First-principles data

When cubic GaAs(111)A covered by rhombohedral RbYS₂(0001), coincidence cell 2 is calculated with r2SCAN+rVV10 with HSE06 band edges, the barrier height for holes going from the film to the substrate is 0.816 eV and the barrier height for electrons going from the substrate to the film is 2.73 eV.

When P-4m2 CdZnTe2(100) [zincblende (110)] on F-43m HfPdSn(110) is calculated with r2SCAN+rVV10, the work of separation (WoS) is 1.89 J m⁻², the shortest nearest-neighbor distance across the interface is 2.62 Å and the interfacial dipole shift is -0.267 eV.

We ran an estimate of the branch point (r2SCAN) on MgHgSe₂ (space group Pmn2₁) and found that its branch-point energy relative to the valence band maximum is 1.09 eV.

We ran r2SCAN+rVV10 with HSE06 band edges on a hexagonal WC(101̄0)/tetragonal FeF₂(001) stack (remark: this method failed a lab check: a barrier's change between two metals on one substrate) and found that its n-type SBH is 2.03 eV and its p-type SBH is 1.68 eV.

We ran r2SCAN+rVV10 with HSE06 band edges on a cubic TiN(100)/cubic TiPtGe(100) stack (remark: this method failed a lab check: a barrier's change between two metals on one substrate) and found that its n-type SBH is 1.06 eV and its p-type SBH is 0.443 eV.

When the cubic Ni₃Ge(111)/hexagonal AuSn(0001) interface is calculated with r2SCAN+rVV10, the shortest nearest-neighbor distance across the interface is 2.52 Å.

When R-3m RbSmS2(10-14) on I-42d SiO2(100) is calculated with r2SCAN+rVV10 with HSE06 band edges (remark: 4f levels left out), the barrier height for holes going from the film to the substrate is 2.68 eV and the barrier height for electrons going from the substrate to the film is -2.06 eV.

When a rhombohedral NiS(022̄1)/monoclinic XeF₃(101̄) stack is calculated with r2SCAN+rVV10 with HSE06 band edges (remark: this method failed a lab check: a barrier's change between two metals on one substrate), the n-type SBH is 1.27 eV and the p-type SBH is 2.97 eV.

We ran r2SCAN+rVV10 on the tetragonal Cu₂ZnGeSe₄(101)/trigonal HfSe₂(0001) interface and found that its work of separation (WoS) is 0.223 J m⁻², its shortest nearest-neighbor distance across the interface is 3.41 Å and its interfacial dipole shift is -0.120 eV.

We ran HSE06 + spin-orbit coupling on GaN/Al0.875Ga0.125N on AlN(0001) (remark: this method failed a lab check: barrier for holes) and found that its barrier height for holes going from the first layer to the second layer is 0.822 eV.

When the fcc Pt(100)/rutile RuO₂(110) interface is calculated with r2SCAN+rVV10, the work of separation (WoS) is 2.08 J m⁻², the shortest nearest-neighbor distance across the interface is 1.92 Å and the junction contact potential is 0.338 eV.

When a fcc Al(111)/cubic Xe(111) stack is calculated with r2SCAN+rVV10 with HSE06 band edges (remark: this method failed a lab check: a barrier's change between two metals on one substrate), the n-type SBH is 2.95 eV and the p-type SBH is 4.02 eV.

We ran r2SCAN+rVV10 with HSE06 band edges on half-Heusler NbFeSb(110) covered by pyrochlore Gd₂Sn₂O₇(110) (remark: 4f levels left out) and found that its barrier height for holes going from the film to the substrate is -2.95 eV and its barrier height for electrons going from the substrate to the film is 0.351 eV.

We ran r2SCAN on PrOs₂Si₂ (space group I4/mmm) and found that its exothermicity of the reaction with Mg(s) is 0.00 eV per Mg atom and its weight gain in the first step of magnesium uptake is 0.0 %.

When I-42d AgAlTe2(101) on Pmn21 AgCd2GaS4(100) is calculated with r2SCAN+rVV10 with HSE06 band edges, the barrier height for holes going from the film to the substrate is 0.607 eV and the barrier height for electrons going from the substrate to the film is 0.343 eV.

We ran r2SCAN+rVV10 on the tetragonal MgH₂(110)/tetragonal InGaAs₂(100) [zincblende (110)] interface and found that its work of separation (WoS) is 0.526 J m⁻², its shortest nearest-neighbor distance across the interface is 1.63 Å and its interfacial dipole shift is -0.167 eV.

We ran r2SCAN+rVV10 on the tetragonal FePt(001)/cubic TiPtGe(100) interface (remark: this method failed a lab check: work of separation) and found that its work of separation (WoS) is 3.38 J m⁻².

When the monoclinic TiO(201)/hexagonal PtSn(101̄0) interface, coincidence cell 2 is calculated with r2SCAN+rVV10, the work of separation (WoS) is 2.15 J m⁻², the shortest nearest-neighbor distance across the interface is 2.25 Å and the junction contact potential is -1.52 eV.

We ran r2SCAN+rVV10 with HSE06 band edges on orthorhombic AlGaN₂(100) [wurtzite (11-20)] covered by monoclinic Nb₂O₅(100) and found that its barrier height for holes going from the film to the substrate is -1.08 eV and its barrier height for electrons going from the substrate to the film is -1.37 eV.

We ran r2SCAN on Ti3SiC2 (space group P63/mmc) and found that its V/N is 12.0 Å³/atom. In experiments on it, the volume is 12.06 Å³/atom (diffraction).

When hexagonal MoSe₂(0001) covered by hexagonal GaN(0001)A is calculated with r2SCAN+rVV10 with HSE06 band edges, the barrier height for holes going from the film to the substrate is -0.391 eV and the barrier height for electrons going from the substrate to the film is 1.41 eV.

When the AlₓGa₁₋ₓN (x = 0.1875)/AlₓGa₁₋ₓN (x = 0.6875) interface on Al₀.₁₈₇₅Ga₀.₈₁₂₅N(0001) is calculated with HSE06 + spin-orbit coupling, the barrier height for electrons going from the first layer to the second layer is 0.615 eV, the theoretical Eg(first layer) is 3.60 eV and the theoretical Eg(second layer) is 4.54 eV.

We ran r2SCAN+rVV10 with HSE06 band edges on cubic GaAs(100) covered by rock-salt TbN(100) (remark: 4f levels left out) and found that its barrier height for holes going from the film to the substrate is -1.03 eV and its barrier height for electrons going from the substrate to the film is -1.61 eV.

When SrGeO3/SrTiO3 on SrTi0.5Ge0.5O3(001) is calculated with a dielectric-dependent hybrid + spin-orbit coupling (remark: this method failed a lab check: barrier for electrons), the barrier height for electrons going from the first layer to the second layer is 1.33 eV.

When the trigonal Ti₂O(0001)/trigonal SrMg₂As₂(101̄1) interface, coincidence cell 3 is calculated with r2SCAN+rVV10 (remark: this method failed a lab check: work of separation), the work of separation (WoS) is 1.58 J m⁻².

We ran HSE06 with r2SCAN's spin-orbit shift on WTeSe on Mo0.5W0.5S2 and found that its theoretical Eg(bottom layer) is 2.05 eV and its theoretical Eg(top layer) is 1.49 eV.

When the Co(0001)/zircon-type HfSiO₄(100) interface is calculated with r2SCAN+rVV10 (remark: this method failed a lab check: a work of adhesion's change between two substrates), the interfacial cleavage energy is 1.01 J m⁻², the effective work of adhesion min(W_sep, 2γ_metal) is 1.01 J m⁻² and the equilibrium wetting angle θeq is 127 deg.

When the body-centered tetragonal In(101)/tetragonal CuAl₂(101) interface, coincidence cell 4 is calculated with r2SCAN+rVV10, the work of separation (WoS) is 1.44 J m⁻², the shortest nearest-neighbor distance across the interface is 2.68 Å and the junction contact potential is -0.765 eV.

We ran r2SCAN+rVV10 on the orthorhombic MgTi₂O₅(001)/foordite SnNb₂O₆(100) interface and found that its work of separation (WoS) is 0.607 J m⁻², its shortest nearest-neighbor distance across the interface is 2.10 Å and its interfacial dipole shift is -0.537 eV.

We ran r2SCAN+rVV10 with HSE06 band edges on a vertical PbO/ZrSe₃ heterostructure of monolayers (remark: this method failed a lab check: barrier for holes) and found that its barrier height for holes going from the bottom layer to the top layer is -0.211 eV.

When a 413 MAX phase AlTi₄N₃(0001)/cubic CeO₂(111) stack is calculated with r2SCAN+rVV10 with HSE06 band edges (remark: this method failed a lab check: a barrier's change between two metals on one substrate), the n-type SBH is 0.694 eV and the p-type SBH is 2.78 eV.

We ran r2SCAN+rVV10 on the orthorhombic SrZrO₃(010)/orthorhombic BaTiO₃(100) interface and found that its work of separation (WoS) is 3.10 J m⁻², its shortest nearest-neighbor distance across the interface is 1.92 Å and its interfacial dipole shift is -2.85 eV.